When Au substituting for Ni in NiGa5 (I4/mcm) (1 in 4) is calculated with r2SCAN+rVV10 (remark: doubtful), the density of states within about 0.4 eV of the Fermi energy is 0.206 states/eV per atom. We ran DFT-HSE06 on neutral antisite Ge on the Cu sublattice (4-fold site) in lanthanum copper platinum germanide La2Cu3PtGe4 (P-4m2) (30-atom cell, from the pure elements) (remark: doubtful: it includes the strain energy of another functional's geometry) and found that its defect formation energy is 0.3 eV. We ran DFT-PBEsol on a P substitutional on O (site 2 of 3) in barium scandium oxide Ba2Sc2O5 (Pbam) (1 in 20) and found that its net spin magnetisation per cell is 1 μB and its maximum local spin moment is 0.452 μB. We ran r2SCAN+D4+SOC on a P substitutional on As (site 1 of 3) in indium gallium aluminum arsenide In3Ga2AlAs6 (P1) (1 in 18) (remark: doubtful: it includes the strain energy of another functional's geometry) and found that its substitution energy is 0.0 eV. When the (11-20) surface of Sr3SSe2 (P-3m1) (10.8 Å film) is calculated with DFT-HSE06, the electron affinity (EA) is 2.0 eV. When the (110) surface of Cs2KIrH6 (Fm-3m) (12.4 Å film) is calculated with DFT-PBEsol, the electron affinity (EA) is 1.5 eV. When the iron cobalt germanide FeCo3Ge (Cmcm) is calculated with DFT-r2SCAN, the bulk modulus is 190 GPa. When a neutral H interstitial in Au5Al (P-62m) (36-atom cell, Au-rich) is calculated with PET-OMat-S (machine-learned potential) (remark: doubtful), the defect formation energy is 0.8 eV. We ran r2SCAN+D3(BJ) on the (10-10) facet of Ca-Cu-Al compound CaCu2Al (R-3m) (12.1 Å film) and found that its work function φ is 3.6 eV. We ran r2SCAN0 on Ir substituting for Ge in Zr3GeO8 (I-42m) (1 in 4) and found that its calculated widest band gap in the vicinity of the Fermi level is 3.627 eV, its calculated energy gap between occupied and unoccupied states is 3.627 eV, its net spin magnetisation per cell is 1 μB and its maximum local spin moment is 0.727 μB. When a Sc substitutional on Ba (12-fold site) in barium strontium niobium oxide Ba3SrNb2O9 (P-3m1) (1 in 9) is calculated with DFT-HSE06 (remark: doubtful: it includes the strain energy of another functional's geometry), the substitution energy is 2.8 eV. We ran DFT (LDA) on an Al substitutional on Co (6-fold site) in zirconium cobalt germanide Zr4Co7Ge6 (Im-3m) (1 in 14) and found that its density of states within about 0.4 eV of the Fermi energy is 0.665 states/eV per atom. When a neutral Pt vacancy defect (next to 3 Se and 3 Te) in Pt3TeS2Se3 (P3m1) (36-atom cell) is calculated with DFT-r2SCAN, the density of states within about 0.4 eV of the Fermi energy is 0.230 states/eV per atom. We ran TM on the Hf-Al-Sn compound Hf12Al3Sn (P4/mmm) and found that its density of states within about 0.4 eV of the Fermi energy is 0.868 states/eV per atom. We ran SevenNet-0 (machine-learned potential) on a Ga substitutional on Al in gamma-TiAl (1 in 16) and found that its substitution energy is -0.1 eV. When the (10-10) facet of magnesium zinc oxide MgZn2O3 (P-3m1) (5.2 Å film) is calculated with HSE12s, the calculated bandgap is 1.6 eV. Experimentally, MgZn2O3 (alloy, P63mc) has a band gap of 3.99 eV (film, optical transmission). We ran DFT-PBEsol on the Sc-Zr-Zn compound Sc2ZrZn (P4/mmm) and found that its V/N is 20 Å3/atom. When the (001) facet of Au-Cu-Zn compound Au4Cu2Zn3 (C2/m) (17.7 Å film) is calculated with DFT-PBEsol, the surface energy γ is 1.0 J/m². When the (110) facet of Sr-Ag-Bi compound Sr2AgBi (Fm-3m) (11.2 Å film) is calculated with DFT-HSE06, the electron affinity (EA) is 2.8 eV. When a Bi substitutional on Sb (9-fold site) in Ti2SiSb3 (P-4m2) (1 in 12) is calculated with rMS-RPBEl, the density of states within about 0.4 eV of the Fermi energy is 0.404 states/eV per atom. We ran DFT-r2SCAN on the (11-20) facet of Co-Cu-Al compound Co3Cu2Al2 (R3m) (5.2 Å film) and found that its calculated bandgap is 0.0 eV. We ran SCAN on Mg7BeC16 (Immm) (far pair) (remark: doubtful: it includes the strain energy of another functional's geometry) and found that its binding energy Eb of the defect pair (negative for attraction) is 1.604 eV. When the lanthanum silver aluminum germanide LaAgAl4Ge2 (R-3m) is calculated with DFT-HSE06, the calculated bandgap is 0.0 eV. We ran DFT-PBEsol on the (11-20) surface of Ta2MoN3 (P-6m2) (7.3 Å film) and found that its surface energy γ is 2.8 J/m². When the Fe-Pd-Ni compound Fe4Pd3Ni (C2/m) is calculated with SevenNet-0 (machine-learned potential), the Voigt–Reuss–Hill shear modulus is 24.97 GPa, the VRH Young's modulus is 68.13 GPa, the Poisson's ratio νH in the Hill approximation is 0.364, the isotropic aggregate VP is 3.476 km s⁻¹, the shear sound speed (polycrystalline) is 1.606 km s⁻¹ and the θD^el is 229.7 K. We ran rSCAN on Nb3Ta2N5 (Cm) and found that its density of states within about 0.4 eV of the Fermi energy is 0.097 states/eV per atom. When Ta2TiNb12 (I4/m) is calculated with SevenNet-0 (machine-learned potential), the Voigt–Reuss–Hill shear modulus is 7.50 GPa, the VRH Young's modulus is 22.19 GPa, the elastic constant C11 is 189.8 GPa, the elastic constant C12 is 169.5 GPa, the elastic constant C13 is 154.8 GPa and the elastic constant C33 is 205.3 GPa. We ran HSE03 on ordered In0.8Ga0.2P (100) (I-4) (18.3 Å film) and found that its calculated minimum vertical band gap is 1.649 eV. Measurements on bulk In0.8Ga0.2P (alloy, F-43m) find a band gap of 1.54 eV (single crystal, 300 K, direct, absorption). When a neutral C vacancy defect (next to 6 Ta) in tantalum tungsten vanadium carbide Ta5W2VC8 (Cm) (48-atom cell, from the pure elements) is calculated with DFT-HSE06 (remark: doubtful: it includes the strain energy of another functional's geometry), the defect formation energy is 0.5 eV. We ran DFT-HSE06 on the V-W-Pd compound VWPd (P4/nmm) and found that its calculated bandgap is 0.0 eV. When a neutral Ar interstitial in AuSb (Fm-3m) (32-atom cell, Sb-rich) is calculated with AM05 (remark: doubtful: it includes the strain energy of another functional's geometry), the defect formation energy is 2.7 eV. When I substituting for Br in a sheet of C3NH5Br (1 in 4) is calculated with DFT-r2SCAN (remark: doubtful), the ionization potential (IP) is 6.7 eV.